Calculated properties

PdNi3Si4 (Pm) by PBEsol -> lattice constant a 5.206 Å, lattice constant b 3.393 Å, lattice constant c 5.668 Å, β of the conventional cell 90.29 °
Mn3Si (Fm-3m) by r2SCAN -> net moment 1.72 μB per atom
TaWAs4 (No. 8), neutral As monovacancy (next to 3 As, 2 Ta and 3 W), 36-atom cell, μi = μi(pure element) by MACE-MPA-0 (machine-learned potential) -> defect formation energy 2.09 eV
cesium hexafluoroplatinate(IV) (No. 225) by r2SCAN -> static permittivity 4.9
ScGe2SbSe5 (No. 156), 2D form, 1L by rev-vdW-DF2 (remark: doubtful) -> electron affinity 5.57 eV
lithium chloride (No. 186), (11-20) surface plane, thickness t = 7.9 Å by HSE06+D3(BJ) -> calculated band gap 7.15 eV [lab value: bulk LiCl (Fm-3m): band gap 9.5 eV (approximate, exciton absorption not clearly separated, optical absorption)]
GeSi5 (Imm2) by PBE0@PBE (remark: doubtful: the step to a band edge, which was taken from another method's bands, may not hold here) -> calculated widest gap near the Fermi level 1.769 eV, calculated gap between filled and empty levels 1.769 eV
TaMo2SnS8 (P-6m2) by LDA -> energy of formation -0.84 eV per atom
SD-Li2PNO2, Ge at the P position, on 1 of 6 sublattice sites by PBE (remark: doubtful: it includes the strain energy of another functional's geometry) -> substitution energy 4.47 eV
beta-germanium(IV) nitride (No. 176), (0001) surface plane, thickness t = 4.7 Å by PBE+D3 -> electron affinity 5.75 eV
ordered Sn0.25Si0.75C (No. 156), Ga at the Sn position, 1 in every 4, with -1.5% equibiaxial strain parallel to (0001) in the ordered crystal's frame by PBE -> calculated widest gap near the Fermi level 1.008 eV, calculated gap between filled and empty levels 0.000 eV
fluorite-type CoSi2 (Fm-3m) by LDA -> density of states within about 0.4 eV of the Fermi level 0.346 states/eV per atom
MgIrAl2 (No. 225) by LDA -> density of states within about 0.4 eV of the Fermi level 0.231 states/eV per atom
bcc iron (No. 229) by MS2 -> net moment 2.13 μB per atom [lab value: saturation moment per atom 2.2 μB (bcc)]
zinc indium telluride (No. 82) by PBE -> calculated band gap 0.92 eV [lab value: band gap 1.4 eV (roughly, a direct gap, at an unstated temperature, by optical absorption)]
Cs2NaScF6 (Fm-3m) by LDA -> lattice constant a 8.584 Å, density 4.701 g/cm³, mean distance to the nearest neighbour 2.238 Å, shortest distance between two atoms 2.001 Å [lab value: a = 8.853 Å (cubic, perovskite-related)]
ScGaO3 (No. 62), (001) surface plane, thickness t = 7.5 Å by r2SCAN -> electron affinity 3.39 eV
ZrGe2 (Cmcm), (001) surface, 3.8 Å film by PBE (remark: doubtful: it includes the strain energy of another functional's geometry) -> surface energy 1.25 J/m²
1T-tantalum diselenide by PET-OMat-S (machine-learned potential) (remark: doubtful: it includes the strain energy of another functional's geometry) -> energy of formation -0.76 eV per atom
InAlP2 (Pmc21), (010) surface, 6.9 Å film by HSE06@PBE (remark: doubtful: the step to a band edge, which was taken from another method's bands, may not hold here) -> calculated smallest direct gap 2.614 eV [lab value: Al0.5In0.5P (alloy, F-43m): smallest direct gap 2.61 eV (film, 6e+17 carriers per cm³, p-type cladding layer in laser structure, photoreflectance)]
Pd2BiSb (No. 187), neutral Sb monovacancy, 32-atom host supercell by r2SCAN -> density of states within about 0.4 eV of the Fermi level 0.481 states/eV per atom
ordered Na0.25Li0.75F (No. 221) by PBE (remark: doubtful) -> static permittivity 45.8
FePtNi6 (No. 123) by PBEsol -> density of states within about 0.4 eV of the Fermi level 1.190 states/eV per atom, spin polarisation near the Fermi level -48.70 %, largest spin moment on one atom 2.799 μB
magnesia (No. 225) by HSE06@PBE -> calculated band gap 6.52 eV [lab value: band gap 8.0 eV (rock-salt, approximate value)]
TiMoN2 (P-6m2), (11-20) surface, 4.3 Å film by PBE -> density of states within about 0.2 eV of the Fermi level 0.723 states/eV per atom
rocksalt strontium selenide (No. 225) by PBE -> longitudinal speed of sound in a polycrystal 4.189 km/s, transverse speed of sound in a polycrystal 2.476 km/s, elastic Debye temperature 259.2 K
ordered Sn0.5Ge0.5 (No. 11), (010) surface plane, d_slab = 8.8 Å, hydrogen termination by LDA -> ionization potential 4.55 eV
cobalt aluminide (No. 12), neutral Al on the Co site, Al-rich limit, 36-atom supercell by MACE-MPA-0 (machine-learned potential) -> defect formation energy -0.38 eV
tetradymite-type Sb2SeTe2 (R-3m), sheet, 3 layers by PBEsol+D3(BJ) -> electron affinity 4.51 eV
CoAl2 (P-3m1), (11-20) surface, 5.5 Å film by LDA -> density of states within about 0.2 eV of the Fermi level 0.937 states/eV per atom, spin polarisation near the Fermi level -31.59 %, largest spin moment on one atom 0.818 μB
2H-zinc(II) selenide, (10-10) surface plane, thickness t = 7.0 Å by PBE -> ionization potential 5.72 eV [lab value: ZnSe (phase not stated): ionisation energy 6.82 eV (photothreshold)]
Cd3Se2Te (P21), P substituting for Se (site 1 of 2), 1 in 8 by LDA (remark: doubtful: it includes the strain energy of another functional's geometry) -> substitution energy 1.79 eV